First-principles data

Ti$_{4}$MnPd$_{3}$ (space group P4/mmm) by r2SCAN → modulus of rigidity 57 GPa, elastic modulus (E) 153 GPa
Ba$_{2}$ZnIn$_{3}$ (space group Cm) by r2SCAN+rVV10 → calculated electronic band gap 0.0 eV
Zr$_{2}$SnC MAX phase by linear response in r2SCAN → λ$_{ep}$ 0.36
CuGaTeSe (space group I212121) by HSE06 → calculated electronic band gap 1.2 eV [observed: CuGaTeSe (I-42d): band gap 1.5 eV (film, optical transmittance and reflectance)]
NiZn$_{4}$ (space group I4/m) by r2SCAN → formation energy -0.1 eV atom⁻¹
ErSi (space group Cmcm), (111) surface by r2SCAN+rVV10 → workfunction 3.8 eV
Ca2Ni7 (space group R-3m) by r2SCAN (remark: the magnetic order is undecided) → maximum magnetic moment on an individual atom 0.61 μ_B, saturation magnetization 0.28 T, absolute value of the spin polarization at E$_{F}$ 56 %, min(E$_{non}$-FM) − E$_{FM}$ 4 meV per magnetic atom
La3MgO (space group Pm-3m) by r2SCAN → V/N 27 A^3/atom
Tl$_{2}$Te$_{3}$O$_{7}$ (space group P$\bar{1}$) by HSE06 → calculated electronic band gap 3.7 eV
Pm2Se3 (space group Pnma) by HSE06 (remark: 4f levels left out) → calculated minimum direct band gap 0.93 eV, calculated E$_{g}$^SOC 0.86 eV
Li$_{4}$CdIn$_{3}$ (space group P$\bar{4}$m2) by r2SCAN+rVV10 → transport spin polarization (negative if minority spins dominate) 0.00 %, RMS Fermi velocity v$_{F}$,rms 10.94 10⁵ m/s, min. plasma freq. over all directions 5.38 eV, resistivity–MFP product 19.2 10⁻¹⁶ Ω m², (ρλ)_min (best transport axis) 18.7 10⁻¹⁶ Ω m², ρ × λ (worst-case axis) 20.3 10⁻¹⁶ Ω m²
Rb2Mn3Te4 (space group Ibam), temperature: 300 by Boltzmann equation in PET-OMat, on a structure that the potential relaxed and DFT didn't → average phonon linewidth-to-frequency ratio at room temperature from the Boltzmann transport equation with a machine-learned interatomic potential 4.16 %, MLIP-BTE fraction of phonon thermal conductivity arising from intermode tunneling at room temperature 21.12 %, τ$_{4ph}$⁻¹/τ$_{tot}$⁻¹ for heat-carrying phonons at room temperature (machine-learned potential, Boltzmann equation) 24.5 %, cutoff MFP giving half of the total lattice thermal conductivity at room temperature by the BTE with a machine-learned force field 6.8 nm
Sc$_{2}$MgN (space group Cmcm) by r2SCAN → formation energy -1.1 eV atom⁻¹
Li$_{4}$Cu$_{2}$Ag$_{3}$ (space group P$\bar{1}$) by r2SCAN → formation energy -0.1 eV atom⁻¹
Sc$_{4}$Bi$_{3}$Se (space group Cmmm) by Meep, on r2SCAN → wire-grid polarizer extinction ratio at 248 nm 27.9 dB, wire-grid transmittance T at λ = 248 nm 45 %
Zr$_{3}$GeC (130) (space group Cmcm) by r2SCAN → workfunction 3.9 eV